Simulation summary

## 3C-silver
optB88-vdW results
elastic constant C44: 41.82 GPa
expt.: C44 46 GPa (fcc, single crystal)

## SnO₂ (tin dioxide) [I4₁/amd], using the TiO₂ cell parameters
r²SCAN results
hole mass (harmonic mean over directions): 2.968 m_e

## CoAl2 [P-3m1]
MEAM (force field) results
remark: doubtful: it relaxed to a cell whose proportions differ from the given one's by over 8%
shear modulus (Hill average): 58.73 GPa
Young's modulus (Hill average): 152.0 GPa
elastic constant C11: 227.7 GPa
elastic constant C12: 115.3 GPa
elastic constant C13: 87.81 GPa
elastic constant C33: 130.2 GPa

## Pd2Co3 [R-3m], +0.8% biaxial strain in the (001) plane
PBEsol results
lattice constant a: 2.630 Å
lattice constant c: 31.12 Å
density: 10.41 g/cm³
mean distance to the nearest neighbour: 2.518 Å
shortest distance from Co to its first shell of neighbours: 2.395 Å
longest distance from Co to its first shell of neighbours: 2.633 Å

## Ru₇Cu [P4/mmm]
GFN1-xTB (tight binding) results
remark: doubtful: it relaxed to a cell whose proportions differ from the given one's by over 8%
lowest optical phonon at the zone centre (negative if imaginary): -166.0 cm⁻¹

## CuInAl [Amm2], +0.5% uniaxial strain along [100]
PBE results
lattice constant a: 9.094 Å
lattice constant b: 5.126 Å
lattice constant c: 9.103 Å
density: 6.428 g/cm³
mean distance to the nearest neighbour: 2.665 Å
shortest distance from Cu to its first shell of neighbours: 2.562 Å

## TiO2-II [Pbcn]
PBE0 results
computed band gap: 4.9 eV
expt.: TiO2 (Pbcn): optical gap 3.18 eV (nanostructure, roughly, taken as an indirect gap, at an unstated temperature, by EELS and diffuse reflectance, on a nanocrystalline powder)

## InGaPAs [Cm], (001)-plane biaxial strain: -2.25%, cell clamped out of plane
HSE06@PBE results
computed smallest direct gap: 1.031 eV

## delta1-molybdenum mononitride, -1% strain applied along the [11̄00] axis
PET-MAD-S 1.6 (machine-learned potential) results
energy relative to the unstrained cell: 0.971 meV/atom
uniaxial stress, positive in tension: -3.186 GPa

## TiNbAl₂ [Pmmm]
PET-OMat-S (machine-learned potential) results
remark: without LO-TO splitting
highest zone-center phonon frequency: 310 cm⁻¹

## BaMnS3 [P63/mmc]
PET-OMat-S (machine-learned potential) results
elastic constant C11: 80.39 GPa
elastic constant C12: 32.69 GPa
elastic constant C13: 22.70 GPa
elastic constant C33: 58.70 GPa
elastic constant C44: -1.55 GPa

## CsKWF₆ [P4/nmm]
LDA results
remark: doubtful
density of states within about 0.4 eV of the Fermi level: 0.842 states/eV per atom